First-principles data

At the r²SCAN level, alpha-Cr (at 4 GPa) shows a V/N of 11.1 Å³/atom. As measured, Cr (Im-3m) at ambient pressure has a volume of 11.99 Å³/atom (diffraction). According to PBE, fcc Pt (remark: doubtful) has a density of states within about 0.4 eV of the Fermi energy of 1.562 states/eV per atom. According to GW (G0W0 from PBEsol), GaYN2 (space group P-4m2, #115) (-2% biaxial strain in the (001) plane) has a calculated lowest direct band-gap energy E_dir of 2.695 eV. At the PBE level, rock-salt SrS (-1.5% biaxial strain in the (001) plane) shows a reciprocal of the direction-averaged inverse hole effective mass of 0.512 m_e. At the PBE level, NaCl-type ScAs (+2% biaxial strain in the (001) plane, other dimensions held) shows a density of states within about 0.2 eV of the Fermi energy of 0.136 states/eV per atom, an E_strain of 10.62 meV per atom and an average in-plane normal stress (+ tensile, − compressive) of 3.976 GPa. At the LDA level, D022 Al3Nb (at 10 GPa) shows a calculated band gap of 0.00 eV. Experiment gives Al3Nb (tI8 (Al3Ti type), I4/mmm) at ambient pressure a band gap of 0 eV (a metal, no gap). According to WC, NaZnAs (space group P4/nmm) (-1.5% biaxial strain in the (001) plane) has a calculated lowest direct band-gap energy E_dir of 0.410 eV. According to PBE, hcp Zn (space group P63/mmc, #194) (+2.4% biaxial strain in the (0001) plane, other dimensions held) (remark: doubtful: the average over energy may be far from the value at the Fermi level itself, and can even change the other way) has a density of states within about 0.2 eV of the Fermi energy of 0.208 states/eV per atom. According to PBEsol, zinc-blende ZnSe has a calculated lowest direct band-gap energy E_dir of 1.241 eV. When it is measured, the band gap is 2.6 eV (cubic). According to PET-OMAD-S (machine-learned potential), delta-TiH2 (space group Fm-3m) (remark: without LO-TO splitting) has a highest optical phonon frequency at Γ of 1328 cm^-1. At the PET-OMAD-S (machine-learned potential) level, cubic Na3Sb shows a V/N of 25.9 Å³/atom. When Na3Sb (P63/mmc) is measured, the volume is 29.48 Å³/atom (diffraction). According to GFN1-xTB (tight binding), InGaN2 (space group P-4m2) (-1% biaxial strain in the (110) plane) has an E_strain of 1.096 meV per atom and an average in-plane normal stress (+ tensile, − compressive) of -1.197 GPa. At the r²SCAN level, AlGa2P2Sb (space group I-4m2, #119) (on the lattice of Ga2AlP2As) shows a calculated band gap of 1.01 eV. At the LDA level, CrCaS4 (space group I41/amd, #141) (remark: doubtful: it includes the strain energy of another functional's geometry) shows a ΔH_f of -1.01 eV atom⁻¹. At the GW (G0W0 from PBE) level, YSeH (space group P-6m2, #187) (+0.8% uniaxial strain along [11-20]) shows a calculated lowest direct band-gap energy E_dir of 2.929 eV. At the r²SCAN level, C15 Pt2Ca (space group Fd-3m, #227) shows a ΔH_f of -1.03 eV atom⁻¹. At the PBE level, antifluorite Rb2Te (space group Fm-3m) shows a CBM effective mass of 0.30 m_e. According to PBEsol, IrSe2 (space group P42/mnm, #136) has a V/N of 20.4 Å³/atom. Experiment gives IrSe2 (Pnma) a volume of 19.35 Å³/atom (diffraction). At the r²SCAN level, SnSi3 (space group P3m1) (-1.6% biaxial strain in the (0001) plane) shows a strain perpendicular to the (0001) plane of 0.535 %. According to PBEsol, rock-salt CaTe (space group Fm-3m) has a V/N of 31.2 Å³/atom. In experiments on it, the volume is 31.93 Å³/atom (diffraction). At the PBEsol level, ordered Cd0.5Zn0.5O (space group R3m, #160) shows a VRH shear modulus G of 24.04 GPa, a polycrystalline Young's modulus (Hill) of 67.52 GPa, a C11 of 151.0 GPa, a C12 of 89.90 GPa, a C13 of 94.62 GPa and a C33 of 212.4 GPa. According to r²SCAN, ordered AgIn0.5Ga0.5 (space group P4/mmm, #123) has a ρλ figure of merit for c-axis transport of 9.126 10⁻¹⁶ Ω m². At the PET-OMat-S (machine-learned potential) level, B2AsSb (space group R3m, #160) shows a V/N of 16.2 Å³/atom. According to LDA, ScMg (space group Pm-3m) (on the lattice of ScAg) has a density of states within about 0.2 eV of the Fermi energy of 1.159 states/eV per atom, an average Fermi velocity of 2.890 10⁵ m/s, a VRH shear modulus G of 31.70 GPa, a polycrystalline Young's modulus (Hill) of 85.16 GPa, a C11 of 103.3 GPa and a C12 of 84.36 GPa. According to PBEsol, Li2BrCl (space group P4/mmm) has a calculated density of 2.967 g/cc, an average nearest-neighbor distance of 2.620 Å, a mean separation ⟨d⟩ between chlorine and its 6 closest neighbors of 2.625 Å and a mean separation ⟨d⟩ between bromine and its 6 closest neighbors of 2.625 Å. According to PW91, ZrTaC2 (space group P4/mmm) has a V/N of 12.0 Å³/atom. According to GLLB-SC, K3IO (space group Pm-3m) has a reciprocal of the direction-averaged inverse hole effective mass of 2.038 m_e. According to PBEsol, Ir2AgNi (space group P4/mmm, #123) (on the lattice of NiAgCu2) has an average nearest-neighbor distance of 2.583 Å and a mean distance between the iridium site and the 12 closest atoms of 2.598 Å. According to PBEsol, hexagonal-diamond Ge (space group P63/mmc) (at 1.5 GPa) has a volume change of -2.187 %. At the PBEsol level, AlB2-type VB2 (space group P6/mmm, #191) shows a density of states within about 0.2 eV of the Fermi energy of 0.392 states/eV per atom, an average Fermi velocity of 5.052 10⁵ m/s, a VRH shear modulus G of 255.5 GPa, a polycrystalline Young's modulus (Hill) of 596.8 GPa, a C11 of 710.8 GPa and a C12 of 126.0 GPa. When VB2 (P6/mmm) is measured, the Young's modulus is 510 GPa. At the PBE level, B1 LiBr (at 5 GPa) shows a calculated lowest direct band-gap energy E_dir of 5.609 eV. When LiBr (NaCl structure, Fm-3m) at ambient pressure is measured, the band gap is 7.6 eV. At the r²SCAN level, AlRhWNb (space group P4mm, #99) shows a V/N of 15.5 Å³/atom.